Simulation summary

Formula & Space group & Case & lab value & Functional & Remark & Result \\
\hline
Sr2PbO4-type dicadmium stannate & - & +2.4% equibiaxial strain in (100), other strain components zero & - & PBEsol & - & theoretical band gap 0.3 eV \\
Cd3HgZn2Te6 & P3m1, no. 156 & - & - & LC-ωPBE & - & theoretical smallest direct gap 5.655 eV \\
Hf3RuN4 & Cmmm, no. 65 & - & - & HSE06 & doubtful: the cell's symmetry or starting geometry may have kept it from a lower structure & volume 11 Å³/atom \\
Cd3ZnTe3S & Pmm2, no. 25 & -1% uniaxial strain parallel to [001] & - & HSE06 & without LO-TO splitting & highest zone-center phonon 258 cm-1 \\
BaSrLaHfO6 & Cm, no. 8 & - & - & PBEsol & - & formation energy -3.0 eV/atom \\
BaCaCu4Si4N2 & Cmmm & - & - & LDA & doubtful: it includes the strain energy of another functional's geometry & energy of mixing from CaCu2Si2N and BaCu2Si2N in the I4/mmm structure 21.72 meV/atom \\
K5AuBr4 & C2/m, no. 12 & - & - & PBEsol & - & static dielectric constant 6 \\
Ag3Al & Cmmm & - & - & optPBE-vdW & - & volume 17 Å³/atom \\
Hg2Cd2SeTe3 & Fmm2, no. 42 & - & - & r²SCAN & without LO-TO splitting & highest zone-center phonon 173 cm-1 \\
HfIr7 & Fm-3m, no. 225 & - & - & PBEsol & - & lowest optical phonon at the zone centre (negative if imaginary) 99.55 cm⁻¹; electron-phonon coupling constant λ 0.405; electrons' mean free path at 300 K 8.681 nm \\
CoNi2 & I4/mmm, no. 139 & +0.5% biaxial strain parallel to (001) & - & r²SCAN & - & lattice constant a 2.459 Å; lattice constant c 10.52 Å; density 9.205 g/cm³; mean distance to the nearest neighbour 2.459 Å; shortest distance from Ni to its first shell of neighbours 2.459 Å; longest distance from Ni to its first shell of neighbours 2.479 Å \\
SrCu2O2 & I4_1/amd, no. 141 & - & a = 5.48 Å (single crystal, X-ray diffraction), density 5.51 g/cm³ (single crystal, direct density measurement) & HSE06 & - & lattice constant a 5.499 Å; lattice constant c 9.790 Å; density 5.536 g/cm³; mean distance to the nearest neighbour 1.962 Å; mean distance from Sr to its 6 nearest neighbours 2.649 Å \\
Ti3Ir2Ga3 & P-62m, no. 189 & - & - & MACE-MPA-0 (machine-learned potential) & without LO-TO splitting & highest zone-center phonon 244 cm-1 \\
SiSn & Pmma, no. 51 & +3.6% equibiaxial strain in (001), other strain components zero & - & r²SCAN & - & mean distance to the nearest neighbour 2.587 Å; shortest distance from Si to its first shell of neighbours 2.512 Å; longest distance from Si to its first shell of neighbours 2.662 Å \\
Zr6Ta3IrRh2 & Cmmm, no. 65 & - & - & PBEsol & - & formation energy -0.4 eV/atom \\
Ca3MgAg5La3 & Imm2, no. 44 & - & - & PBEsol & - & density 5.882 g/cm³; mean distance to the nearest neighbour 3.176 Å; lattice constant a 5.255 Å; lattice constant b 15.79 Å; lattice constant c 7.491 Å; mean distance from Mg to its 8 nearest neighbours 3.291 Å \\
AlVO4 (aluminium orthovanadate) & F-43m, no. 216 & - & - & PET-OMat-S (machine-learned potential) & - & shear modulus (Hill average) 25.13 GPa; Young's modulus (Hill average) 69.32 GPa; elastic constant C11 116.4 GPa; elastic constant C12 85.55 GPa; elastic constant C44 34.82 GPa; Poisson's ratio (Hill average) 0.380 \\
GaAlS3 & R3c & - & - & r²SCAN & - & volume 18 Å³/atom \\
corundum-type V2O3 & R-3c & +2.4% uniaxial strain along [0001], other dimensions held & - & HSE06 & - & magnetic moment 0.8 μB/atom \\
HfCuSn & P6_3mc, no. 186 & +2% uniaxial strain parallel to [1-100] & - & MACE-MPA-0 (machine-learned potential) & - & lowest optical phonon at the zone centre (negative if imaginary) 94.20 cm⁻¹ \\
Ti6Ga2BC & Fm-3m, no. 225 & - & - & r²SCAN & - & formation energy -0.6 eV/atom \\
GeSi6C & R3m, no. 160 & - & - & MS1 & - & volume 18 Å³/atom \\
ReSTe & P-6m2, no. 187 & - & - & PBEsol & - & density of states within about 0.2 eV of the Fermi level 0.899 states/eV per atom \\
TaAsO & P2_1/c, no. 14 & - & - & r²SCAN & - & formation energy -1.4 eV/atom \\
In4Al3As2Sb5 & R3m, no. 160 & +1% uniaxial strain parallel to [0001] & - & MACE-MPA-0 (machine-learned potential) & without LO-TO splitting & highest zone-center phonon 305 cm-1 \\
Cu2Co2PtNi & P4/mmm & - & - & OFR2 & - & density of states within about 0.2 eV of the Fermi level 0.877 states/eV per atom; spin polarisation near the Fermi level -59.63 %; largest spin moment on one atom 1.801 μB \\
Cs2Cd2F4BrCl & I4mm, no. 107 & - & - & vdW-DF3-opt2 & - & theoretical band gap 2.8 eV \\
omega-columbium & - & - & Nb (Im-3m): volume 18.56 Å³/atom (diffraction) & r2SCAN+SOC & - & volume 18 Å³/atom \\
Ta3Pt4 & I4/mmm & - & - & PBEsol & - & volume 16 Å³/atom \\
GeTe & R-3m & - & GeTe (R3m): optical gap 0.8 eV (crystalline, approximate absorption edge, probably Burstein-shifted above the true gap) & rVV10 & - & theoretical band gap 0.0 eV \\
NaLiIn2Te4 & I-4, no. 82 & under +3% shear between [001] and [100] & - & HISS & - & theoretical band gap 2.4 eV \\
Mn4InAl & Cmmm, no. 65 & - & - & PET-OMat-S (machine-learned potential) & - & shear modulus (Hill average) 87.34 GPa; Young's modulus (Hill average) 218.5 GPa; Poisson's ratio (Hill average) 0.251; longitudinal speed of sound in a polycrystal 5.865 km/s; transverse speed of sound in a polycrystal 3.383 km/s; elastic Debye temperature 474.2 K \\